First-principles data

With PBE+U, we obtain for Bi3FeO6 (P31c) a formation energy of -1.46 eV/atom.
Calculations on Al4SnO8 (C2/m) with PBEsol yield a formation energy of -2.74 eV/atom.
With PBE, we obtain for zeta-Nb4C3 (remark: doubtful: it includes the strain energy of another functional's geometry) a formation energy of -0.62 eV/atom.
Calculations on SiO2 (C2/c) (+3% uniaxial deformation along [001]) with PBE (remark: doubtful) yield a hole mass (harmonic mean over directions) of 1.832 m_e.
Calculations on wurtzite HgTe (B4-type starting model) with optB88-vdW yield a formation energy of -0.17 eV/atom. Experiment gives HgTe (F-43m) a formation enthalpy of -7.6 kcal/mol (298 K).
Calculations on InP3 (R-3m) with LAK (remark: doubtful) yield a density of states within about 0.2 eV of the Fermi level of 0.066 states/eV per atom.
Calculations on YScN2 (P4/mmm) with LAK yield a formation energy of -1.91 eV/atom.
With PET-MAD-S 1.6 (machine-learned potential), we obtain for Na6SbBi (P-6m2) a bulk modulus of 20 GPa.
Calculations on InSb (Immm) with PET-OMat-S (machine-learned potential) yield a volume of 28.2 Å³/atom. Measurements on InSb (F-43m) find a volume of 33.98 Å³/atom (diffraction).
With PBEsol, we obtain for Ca2TiSnO6 (Pmm2) (remark: doubtful) a hole mass (harmonic mean over directions) of 1.599 m_e.
Calculations on GaAlO3 (Cm) (under biaxial strain of +1.5% in the (100) plane) with HSE06@PBE yield a theoretical band gap of 4.86 eV. When GaAlO3 (alloy, R-3c) is measured, the band gap is 6.45 eV (film, XPS energy-loss onset).
Calculations on CaMg (Imma) with PBE+D3(BJ) yield a volume of 31.4 Å³/atom.
Calculations on VPtPd2Si4 (Pm) with PET-OMat-S (machine-learned potential) yield a formation energy of -0.49 eV/atom.
With HSE06@PBE, we obtain for a 2D form of MoSe2 (both in-plane lattice constants changed by +2%) an electron affinity of 3.85 eV.
Calculations on TiNb (Pmmn) with WC yield a volume of 17.2 Å³/atom.
With PBEsol, we obtain for Hf2NbTi5Si8 (Pmm2) (under biaxial strain of +2.4% in the (010) plane) a volume of 15.6 Å³/atom.